First-principles data

We ran AM05 on SiO2(1 1 0) (space group I-4) (12.5 Å slab) and found that its conduction band minimum below the vacuum level is 4.25 eV. When SiO2 (phase not stated) is measured, the electron affinity is 0.9 eV.

When GeSi2(1 1 0) (space group C2/m) (hydrogen-terminated film, 11.1 Å thick) is calculated with PBE, the conduction band minimum below the vacuum level is 3.57 eV.

We ran r²SCAN on In4AlP3Sb2(11-20) (space group R3m) (8.6 Å slab) and found that its conduction band minimum below the vacuum level is 3.89 eV.

We ran PBEsol on a 2D slab of SnPtSeS3 and found that its conduction band minimum below the vacuum level is 4.83 eV.

We ran SCAN on the (001) surface of scheelite-type NaO4I (space group I41/a) (5.9 Å film) and found that its conduction band minimum below the vacuum level is 5.72 eV.

We ran LDA on InGaAlAs3(11-20) (space group P3m1) (6.3 Å slab) and found that its conduction band minimum below the vacuum level is 4.80 eV.

We ran HSE06@PBE on GeSiO4(0 0 1) (space group P-421m) (5.6 Å slab) and found that its conduction band minimum below the vacuum level is 4.73 eV.

When GaAlO3(11-20) (space group R3c) (7.3 Å slab) is calculated with PBEsol, the conduction band minimum below the vacuum level is 4.82 eV.

We ran LDA on the (010) surface of α-PbF2 (space group Pnma) (7.7 Å film) and found that its conduction band minimum below the vacuum level is 2.65 eV.

When the (110) surface of YVO4 (space group I41/amd) (7.5 Å film) is calculated with WC, the conduction band minimum below the vacuum level is 4.59 eV.

When K2SnTe3(0 0 1) (space group Cmce) (8.8 Å slab) is calculated with AM05, the conduction band minimum below the vacuum level is 3.75 eV.

When a 2D slab of BiSbTe3 (space group Cm) (1 ML) is calculated with PBE+D3(BJ), the conduction band minimum below the vacuum level is 4.26 eV.

We ran PBE on SrSnN2(1 0 0) (space group P4/nmm) (8.0 Å slab) and found that its conduction band minimum below the vacuum level is 3.49 eV.

When a 2D slab of WMoS4 (space group Cm) (1 ML) is calculated with PBE, the conduction band minimum below the vacuum level is 4.03 eV.

When tetragonal GeO2(0 0 1) (7.2 Å slab) is calculated with PBEsol+D3(BJ), the conduction band minimum below the vacuum level is 6.29 eV.

When a 2D slab of PbHgSe2 (space group R3m) (1 ML) is calculated with rev-vdW-DF2 (remark: doubtful), the conduction band minimum below the vacuum level is 5.59 eV.

We ran PBEsol on the (010) surface of monoclinic HfO2 (space group P21/c) (7.7 Å film) and found that its conduction band minimum below the vacuum level is 1.76 eV. Experimentally, HfO2 (phase not stated) has an electron affinity of 2.7 eV.

We ran r²SCAN on MgCdSe2(11-20) (space group R3m) (8.5 Å slab) and found that its conduction band minimum below the vacuum level is 3.82 eV.

We ran PBE+D3(BJ) on a 2D slab of WS2 (space group P63/mmc) (3L) and found that its conduction band minimum below the vacuum level is 4.01 eV. Measurements on WS2 (R3m) find an electron affinity of 3.62 eV (film, 1 layer, inverse photoemission with UPS).

When InGaBP3(11-20) (space group P3m1) (3.7 Å slab) is calculated with HSEsol, the conduction band minimum below the vacuum level is 3.61 eV.

We ran RPBE on InAlO3(0 1 0) (space group Cc) (9.1 Å slab) (remark: doubtful: the cells may differ in a second way, such as a distortion that only some of them made, so their differences needn't come from the stated change) and found that its conduction band minimum below the vacuum level is 4.29 eV.

When Mg4Se3Te(0 1 0) (space group Cm) (8.6 Å slab) is calculated with LDA, the conduction band minimum below the vacuum level is 3.63 eV.

When BC2N(1 1 0) (space group P2221) (10.2 Å slab) is calculated with MS2, the conduction band minimum below the vacuum level is 4.95 eV.

We ran PBE on NbFeSb(1 1 0) (space group F-43m) (4.2 Å slab) (remark: doubtful) and found that its conduction band minimum below the vacuum level is 4.15 eV.